Calculated properties

Within hybrid DFT (HSE06), CaMnSn (P4/nmm) (remark: not the ground state) is found to have a volume per atom of 26 A^3/atom. In experiments on it, the volume is 25.16 Å³/atom (diffraction).